First-principles data

Within PBE+U, trigonal CoMgO2 (space group P3m1) (remark: not the ground state) is found to have a largest spin moment on one atom of 2.614 μB.
trigonal Pb6O (space group P-31c) (under biaxial strain of -1% in the (0001) plane) was studied in PBEsol, where its strain normal to the (0001) plane equals 1.390 %.
rhombohedral InAg3Au (space group R3m) (under biaxial strain of -0.75% in the (0001) plane) was studied in WC (remark: doubtful), where its density of states within about 0.2 eV of the Fermi level equals 0.326 states/eV per atom.
Within GFN1-xTB (tight binding), monoclinic In3PAs2 (space group C2) (56% unlike-species pairs, C2 ordering) is found to have a volume of 28 Å³/atom.
Within PBE, rutile SnO2 is found to have a volume of 12 Å³/atom. Experiment gives it a volume of 11.92 Å³/atom (diffraction).
Within PBE, rhombohedral ZnNiSe2 (space group R-3m) (under biaxial strain of -2.4% in the (0001) plane) is found to have a strain normal to the (0001) plane of 2.475 %.
monoclinic Ag2CuTeS3Cl (space group Cm) was studied in PBE (remark: doubtful), where its mean electronic relative permittivity equals 8.201.
cubic AgAuMg2 (space group Fm-3m) (under biaxial strain of -3% in the (111) plane) was studied in revPBE, where its density of states within about 0.2 eV of the Fermi level equals 0.271 states/eV per atom, its mean Fermi velocity equals 12.76 10⁵ m/s and its mean in-plane stress, positive in tension equals -5.334 GPa.
Within PBE, monoclinic ordered Hf0.25Ti0.75Si (space group P2_1/m) is found to have a lattice constant a of 6.648 Å, a lattice constant b of 3.684 Å, a lattice constant c of 10.17 Å, a density of 5.791 g/cm³, a mean distance to the nearest neighbour of 2.511 Å and a β of the conventional cell of 90.52 °.
orthorhombic HfGeO4 (space group Pmmm) was studied in PBE, where its volume equals 11 Å³/atom. Experimentally, HfGeO4 (I41/a) has a volume of 10.34 Å³/atom (diffraction).
Within PBE, monoclinic Ni4Fe (space group C2/m) is found to have a lattice constant a of 8.297 Å, a lattice constant b of 2.491 Å, a lattice constant c of 6.134 Å, a density of 8.737 g/cm³, a mean distance to the nearest neighbour of 2.490 Å and a β of the conventional cell of 119.3 °. When Fe0.2Ni0.8 (alloy, fcc, Fm-3m) is measured, the density is 8.65 g/cm³ (298 K).
Within PBE+D3(BJ), 2H epsilon-GaSe (uniaxially strained by +1.2% along [11-20]) is found to have an energy relative to the unstrained cell of 0.826 meV/atom and a uniaxial stress, positive in tension of 0.980 GPa.
trigonal TeSe (space group P3_221) was studied in PBE+D3(BJ), where its lattice constant a equals 4.168 Å, its lattice constant c equals 11.13 Å, its density equals 6.148 g/cm³, its mean distance to the nearest neighbour equals 2.679 Å, its shortest distance from Te to its first shell of neighbours equals 2.679 Å and its longest distance from Te to its first shell of neighbours equals 2.679 Å.
CoCuAl2 (space group P4/mmm) (-0.75% uniaxial strain along [100]) was studied in PBE, where its theoretical band gap equals 0.0 eV.
Within PBE+D3(BJ), trigonal ordered VMoS2.5Se1.5 (space group P3m1) (lattice fixed to that of W2Mo2S5Se3) is found to have a theoretical band gap of 0.0 eV.
Within PBE0, K2Ge2Se5 (space group P21/m) is found to have a theoretical smallest direct gap of 3.572 eV.
Within PBEsol, epsilon-Ti2N (space group P42/mnm) is found to have a volume of 12 Å³/atom. Measurements on it find a volume of 12.37 Å³/atom (diffraction).
Within PBEsol, tetragonal ordered SrHf0.5Zr0.5O3 (space group P4/mmm) (remark: doubtful) is found to have a hole mass (harmonic mean over directions) of 1.225 m_e.
trigonal ordered InP0.25Sb0.75 (space group P3m1) (under biaxial strain of -0.8% in the (0001) plane) was studied in r²SCAN, where its density of states within about 0.2 eV of the Fermi level equals 0.034 states/eV per atom.
TaSi2C3 (space group Imm2) (+3% biaxial strain in the (001) plane) was studied in rev-vdW-DF2, where its longest distance from C to its first shell of neighbours equals 1.835 Å and its strain normal to the (001) plane equals -1.886 %.
orthorhombic Cu3AsS4 (space group Pmn2_1) (under biaxial strain of +0.75% in the (001) plane) was studied in PBEsol, where its volume equals 18 Å³/atom. Experiment gives unstrained Cu3AsS4 (Pmn21) a volume of 18.27 Å³/atom (diffraction).
Within PBE+D3(BJ), monoclinic PtHfSe2Te2 (space group Pm) is found to have a mean distance from the Pt site to its 6 nearest neighbours of 2.665 Å.
Within PBE+U, a 2D sheet of CoPS4 is found to have an electron affinity of 4.7 eV.
Within LDA, tetragonal MgSnO2 (space group P4mm) is found to have an elastic constant C11 of 103.8 GPa, an elastic constant C12 of 84.50 GPa, an elastic constant C13 of 11.81 GPa, an elastic constant C33 of 19.50 GPa and an elastic constant C44 of -5.87 GPa.
Within r²SCAN, A15 V3Si is found to have a volume of 13 Å³/atom. In experiments on it, the volume is 13.15 Å³/atom (diffraction).
Within LDA, rhombohedral ordered AlP0.5As0.5 (space group R3m) is found to have a bulk modulus of 83 GPa.
Within PBEsol, GaAl3N4 (space group Pm) is found to have a hole mass (harmonic mean over directions) of 0.717 m_e.
hP12-WB2 (space group P63/mmc) was studied in r²SCAN, where its density of states within about 0.4 eV of the Fermi level equals 0.263 states/eV per atom.
trigonal Al3As2Sb (space group P3m1) (+3% shear deformation between [11-20] and [1-100]) was studied in PBEsol (remark: doubtful), where its electron effective mass equals 0.33 m_e.
Within LDA, W is found to have a density of states within about 0.2 eV of the Fermi level of 0.464 states/eV per atom and a mean Fermi velocity of 8.429 10⁵ m/s.
orthorhombic MnCoFe2B2 (space group Fmm2) was studied in LDA, where its volume equals 8 Å³/atom.
Within PBEsol, tetragonal LuLaMgO4 (space group I4mm) (at 4.5 GPa) is found to have a change in volume of -2.752 %.